At the r²SCAN+D3(BJ)-ATM level, hexagonal BiTeF in P63mc ((0001) in-plane biaxial strain of +2%) shows a mean electronic relative permittivity of 8.266 and a long-wavelength refractive index (mean over directions) of 2.875. At the r²SCAN+D3(BJ)-ATM level, orthorhombic BeHF in I212121 shows a mean electronic relative permittivity of 2.077 and a long-wavelength refractive index (mean over directions) of 1.441. At the DFT (PBEsol) level, triclinic KRb3I4Br2Cl2 in P1 shows a mean electronic relative permittivity of 3.458 and a long-wavelength refractive index (mean over directions) of 1.860. At the DFT (PBEsol) level, monoclinic NaTlSe2S in Cm (remark: doubtful) shows a mean electronic relative permittivity of 11.79 and a long-wavelength refractive index (mean over directions) of 3.434. According to DFT (PBEsol), monoclinic La3NOSeS in Cm has a mean electronic relative permittivity of 6.710 and a long-wavelength refractive index (mean over directions) of 2.590. According to r2SCAN meta-GGA, tetragonal KRbLi2Te2 in P4mm has a mean electronic relative permittivity of 4.093, a long-wavelength refractive index (mean over directions) of 2.023 and a birefringence (extraordinary less ordinary index) of -0.069. At the HLE16 level, rhombohedral SrCaBi2O6 in R3 (ε_biax = -2.25% in the (10-10) plane, all other strains zero) shows a mean electronic relative permittivity of 4.258 and a long-wavelength refractive index (mean over directions) of 2.063. According to DFT (PBEsol), tetragonal Ba2SrCaTe4 in I4/mmm has a mean electronic relative permittivity of 6.431, a long-wavelength refractive index (mean over directions) of 2.536 and a birefringence (extraordinary less ordinary index) of -0.001. At the r²SCAN+D3(BJ)-ATM level, triclinic ZnGa2S2Te2 in P1 shows a mean electronic relative permittivity of 7.314 and a long-wavelength refractive index (mean over directions) of 2.704. According to r²SCAN+D3(BJ), tetragonal BeZn4S5 in I-4m2 ((001) in-plane biaxial strain of -1.2%) has a mean electronic relative permittivity of 5.353, a long-wavelength refractive index (mean over directions) of 2.314 and a birefringence (extraordinary less ordinary index) of 0.034. At the r2SCAN meta-GGA level, Rb2HgGeSe4 in I-4 shows a mean electronic relative permittivity of 5.521 and a long-wavelength refractive index (mean over directions) of 2.350. According to DFT (PBEsol), monoclinic Ca3Ga2As4 in C2/c (lattice fixed to that of Ca3Ga2P4) (remark: doubtful) has a mean electronic relative permittivity of 12.08 and a long-wavelength refractive index (mean over directions) of 3.476. At the N12 level, Ba2CdB2O6 in C2/m (+3% uniaxial strain along [010], other dimensions held) shows a mean electronic relative permittivity of 3.405 and a long-wavelength refractive index (mean over directions) of 1.845. According to r2SCAN meta-GGA, trigonal ZrTi2Ni3Si3 in P3m1 ((0001) in-plane biaxial strain of +1.5%) (remark: doubtful) has a mean electronic relative permittivity of 19.35 and a long-wavelength refractive index (mean over directions) of 4.399. According to DFT (PBEsol), triclinic SrAs2Se3S in P1 (remark: doubtful) has a mean electronic relative permittivity of 9.824 and a long-wavelength refractive index (mean over directions) of 3.134. At the DFT (PBEsol) level, ZnCd4SeTe4 in Imm2 (remark: doubtful) shows a mean electronic relative permittivity of 9.012 and a long-wavelength refractive index (mean over directions) of 3.002. According to DFT-LDA, rhombohedral Ti2Pt2GeC in R3m (remark: doubtful) has a mean electronic relative permittivity of 20.01 and a long-wavelength refractive index (mean over directions) of 4.473. According to r2SCAN meta-GGA, tetragonal CaWSe2O2 in I41 (remark: doubtful) has a mean electronic relative permittivity of 9.150 and a long-wavelength refractive index (mean over directions) of 3.025. At the DFT (PBEsol) level, rhombohedral ZnTe in R3m (remark: doubtful) shows a mean electronic relative permittivity of 8.855 and a long-wavelength refractive index (mean over directions) of 2.976. In the lab, ZnTe (F-43m) shows an electronic permittivity of 7.28 (300 K). In the lab, ZnTe (cubic, F-43m) shows a refractive index of 2.99 (at 633 nm). At the DFT (PBEsol) level, trigonal SrGe2Te3 in P-3m1 (remark: doubtful) shows a mean electronic relative permittivity of 20.34 and a long-wavelength refractive index (mean over directions) of 4.509. At the EV93 level, Sc2In3AlN6 in Cmmm shows a mean electronic relative permittivity of 8.607 and a long-wavelength refractive index (mean over directions) of 2.934. At the DFT-LDA level, β-Ge3N4 shows a mean electronic relative permittivity of 4.987, a long-wavelength refractive index (mean over directions) of 2.233 and a birefringence (extraordinary less ordinary index) of 0.028. As measured, Ge3N4 (Fd-3m) has a refractive index of 2.4 (Brillouin scattering combined with laser ultrasonics). At the r2SCAN meta-GGA level, hexagonal LiSrP in P-6m2 shows a mean electronic relative permittivity of 7.069 and a long-wavelength refractive index (mean over directions) of 2.659. According to N12, Ba2Ag2S2Se in C2/m (remark: doubtful) has a mean electronic relative permittivity of 6.334 and a long-wavelength refractive index (mean over directions) of 2.517. According to DFT (PBEsol), BaSrTa4O12 in P2/m has a mean electronic relative permittivity of 4.883 and a long-wavelength refractive index (mean over directions) of 2.210. At the r2SCAN meta-GGA level, rhombohedral Sr2LaTaSe6 in R-3 (remark: doubtful) shows a mean electronic relative permittivity of 8.536 and a long-wavelength refractive index (mean over directions) of 2.922. At the DFT (PBEsol) level, tetragonal Li2RbPS4 in I-42m shows a mean electronic relative permittivity of 4.217, a long-wavelength refractive index (mean over directions) of 2.054 and a birefringence (extraordinary less ordinary index) of 0.013. At the r²SCAN+D3(BJ) level, orthorhombic YGaAl3N5 in Imm2 shows a mean electronic relative permittivity of 5.167 and a long-wavelength refractive index (mean over directions) of 2.273. According to DFT (PBEsol), rhombohedral Cd3MgS3Te in R3m (remark: doubtful) has a mean electronic relative permittivity of 6.361 and a long-wavelength refractive index (mean over directions) of 2.522. At the r²SCAN+D4 level, rhombohedral Mg3AlGaO6 in R3m shows a mean electronic relative permittivity of 3.106, a long-wavelength refractive index (mean over directions) of 1.762 and a birefringence (extraordinary less ordinary index) of -0.009. At the DFT-LDA level, tetragonal Rb2MgI4 in I4/mmm shows a mean electronic relative permittivity of 3.432, a long-wavelength refractive index (mean over directions) of 1.853 and a birefringence (extraordinary less ordinary index) of -0.033. According to DFT (PBEsol), orthorhombic KCaClBr2 in Cmcm has a mean electronic relative permittivity of 3.038 and a long-wavelength refractive index (mean over directions) of 1.743.